Calculated properties

We ran PBEsol on Mg2Si in Fm-3m (+0.8% uniaxial strain along [111]) and found that its aggregate shear-wave velocity V_S is 4.683 km s⁻¹ and its Θ_D (elastic) is 555.2 K. Experiment gives unstrained Mg2Si (Fm-3m) a Debye temperature of 578 K (from elastic constants, from measured elastic constants).